Calculated properties

1. Sr6CdHf(BO3)6 (R-3, rhombohedral): DFT-r2SCAN phonon cut-off frequency ν_max 1372 1/cm, highest zone-centre LO frequency 1372 1/cm, average phonon frequency 463 1/cm, TD derived from the average phonon frequency 887 K, maximum phonon gap 198 1/cm, zero-point energy (ZPE) 86.0 meV per atom
2. chromium aluminum carbide (R-3m, rhombohedral): DFT-r2SCAN phonon cut-off frequency ν_max 705 1/cm, average phonon frequency 343 1/cm, TD derived from the average phonon frequency 658 K, maximum phonon gap 156 1/cm, zero-point energy (ZPE) 63.8 meV per atom, isochoric specific heat capacity (298 K) 0.548 kJ/(kg K) [experiment: Cr2AlC (211 MAX phase, P63/mmc): Debye temperature = 673 K (calorimetric)]
3. CdGa4P4S (R3m, rhombohedral): DFT-r2SCAN phonon cut-off frequency ν_max 394 1/cm, highest zone-centre LO frequency 390 1/cm, average phonon frequency 235 1/cm, TD derived from the average phonon frequency 450 K, maximum phonon gap 25 1/cm, zero-point energy (ZPE) 43.6 meV per atom
4. Gd2TeS2 (P-3m1): r2SCAN+rVV10 phonon cut-off frequency ν_max 306 1/cm, highest zone-centre LO frequency 299 1/cm, average phonon frequency 157 1/cm, TD derived from the average phonon frequency 300 K, maximum phonon gap 54 1/cm, zero-point energy (ZPE) 29.1 meV per atom
5. LaCu2O4 (I41/a): DFT-r2SCAN phonon cut-off frequency ν_max 625 1/cm, highest zone-centre LO frequency 621 1/cm, average phonon frequency 325 1/cm, TD derived from the average phonon frequency 624 K, maximum phonon gap 0 1/cm, zero-point energy (ZPE) 60.5 meV per atom
6. Cu2WTe4 (P-42m, tetragonal): r2SCAN+rVV10 phonon cut-off frequency ν_max 249 1/cm, highest zone-centre LO frequency 249 1/cm, average phonon frequency 131 1/cm, TD derived from the average phonon frequency 252 K, maximum phonon gap 27 1/cm, zero-point energy (ZPE) 24.4 meV per atom
7. GST124 (R3m, rhombohedral): r2SCAN+rVV10 (remark: may be too low, without LO-TO splitting) phonon cut-off frequency ν_max 183 1/cm
8. BaGd2Sc2O7 (P42/mnm): DFT-r2SCAN phonon cut-off frequency ν_max 717 1/cm, average phonon frequency 302 1/cm, TD derived from the average phonon frequency 579 K, maximum phonon gap 63 1/cm, zero-point energy (ZPE) 56.1 meV per atom, isochoric specific heat capacity (298 K) 0.375 kJ/(kg K)
9. Ba3LuRu2O9 (P63/mmc): DFT-r2SCAN phonon cut-off frequency ν_max 785 1/cm, average phonon frequency 295 1/cm, TD derived from the average phonon frequency 566 K, maximum phonon gap 57 1/cm, zero-point energy (ZPE) 54.9 meV per atom, isochoric specific heat capacity (298 K) 0.328 kJ/(kg K)
10. Sr5Sn3 (I4/mcm): DFT-r2SCAN (remark: may be too low, without LO-TO splitting) phonon cut-off frequency ν_max 167 1/cm
11. LaZn2PN4 (I-42m, tetragonal): DFT-r2SCAN phonon cut-off frequency ν_max 954 1/cm, highest zone-centre LO frequency 954 1/cm, average phonon frequency 403 1/cm, TD derived from the average phonon frequency 774 K, maximum phonon gap 193 1/cm, zero-point energy (ZPE) 75.0 meV per atom
12. Au3O4 (P21/c): DFT-r2SCAN (remark: may be too low, without LO-TO splitting) phonon cut-off frequency ν_max 584 1/cm
13. K3SbO3 (P213, cubic): DFT-r2SCAN phonon cut-off frequency ν_max 683 1/cm, highest zone-centre LO frequency 683 1/cm, average phonon frequency 225 1/cm, TD derived from the average phonon frequency 431 K, maximum phonon gap 255 1/cm, zero-point energy (ZPE) 41.8 meV per atom
14. BaSi(PO4)2 (C2/m, monoclinic): DFT-r2SCAN phonon cut-off frequency ν_max 1264 1/cm, highest zone-centre LO frequency 1264 1/cm, average phonon frequency 527 1/cm, TD derived from the average phonon frequency 1011 K, maximum phonon gap 185 1/cm, zero-point energy (ZPE) 98.1 meV per atom
15. Y5Si4 (Pnma, orthorhombic): DFT-r2SCAN phonon cut-off frequency ν_max 350 1/cm, average phonon frequency 182 1/cm, TD derived from the average phonon frequency 349 K, maximum phonon gap 26 1/cm, zero-point energy (ZPE) 33.9 meV per atom, isochoric specific heat capacity (298 K) 0.375 kJ/(kg K)
16. Ag5Cr2F12 (C2/m, monoclinic): r2SCAN+U phonon cut-off frequency ν_max 624 1/cm, highest zone-centre LO frequency 624 1/cm, average phonon frequency 232 1/cm, TD derived from the average phonon frequency 446 K, maximum phonon gap 6 1/cm, zero-point energy (ZPE) 43.2 meV per atom
17. lanthanum nickel borocarbide (I4/mmm, tetragonal): DFT-r2SCAN phonon cut-off frequency ν_max 1262 1/cm, average phonon frequency 360 1/cm, TD derived from the average phonon frequency 691 K, maximum phonon gap 406 1/cm, zero-point energy (ZPE) 66.9 meV per atom, isochoric specific heat capacity (298 K) 0.399 kJ/(kg K) [experiment: Debye temperature = 495 K (calorimetric, specific heat)]
18. Sr6ScAl(BO3)6 (R-3, rhombohedral): DFT-r2SCAN phonon cut-off frequency ν_max 1376 1/cm, highest zone-centre LO frequency 1359 1/cm, average phonon frequency 489 1/cm, TD derived from the average phonon frequency 937 K, maximum phonon gap 261 1/cm, zero-point energy (ZPE) 90.9 meV per atom
19. Li6WN4 (P42/nmc): DFT-r2SCAN phonon cut-off frequency ν_max 920 1/cm, average phonon frequency 440 1/cm, TD derived from the average phonon frequency 845 K, maximum phonon gap 105 1/cm, zero-point energy (ZPE) 81.9 meV per atom, isochoric specific heat capacity (298 K) 0.672 kJ/(kg K)
20. MnHf(SO4)3 (R3c, rhombohedral): r2SCAN+U phonon cut-off frequency ν_max 1347 1/cm, average phonon frequency 501 1/cm, TD derived from the average phonon frequency 961 K, maximum phonon gap 303 1/cm, zero-point energy (ZPE) 93.1 meV per atom, isochoric specific heat capacity (298 K) 0.525 kJ/(kg K)
21. CaSnWO6 (P-31c, trigonal): DFT-r2SCAN phonon cut-off frequency ν_max 790 1/cm, average phonon frequency 366 1/cm, TD derived from the average phonon frequency 701 K, maximum phonon gap 60 1/cm, zero-point energy (ZPE) 68.0 meV per atom, isochoric specific heat capacity (298 K) 0.385 kJ/(kg K)
22. LaRu2Ge2 (I4/mmm): DFT-r2SCAN phonon cut-off frequency ν_max 284 1/cm, average phonon frequency 170 1/cm, TD derived from the average phonon frequency 327 K, maximum phonon gap 13 1/cm, zero-point energy (ZPE) 31.7 meV per atom, isochoric specific heat capacity (298 K) 0.240 kJ/(kg K)
23. Pb2CdBr6 (P-3): r2SCAN+rVV10 phonon cut-off frequency ν_max 159 1/cm, highest zone-centre LO frequency 158 1/cm, average phonon frequency 89 1/cm, TD derived from the average phonon frequency 171 K, maximum phonon gap 0 1/cm, zero-point energy (ZPE) 16.6 meV per atom
24. HfTi5N5 (C2/m, monoclinic): DFT-r2SCAN phonon cut-off frequency ν_max 711 1/cm, average phonon frequency 375 1/cm, TD derived from the average phonon frequency 720 K, maximum phonon gap 74 1/cm, zero-point energy (ZPE) 69.8 meV per atom, isochoric specific heat capacity (298 K) 0.423 kJ/(kg K)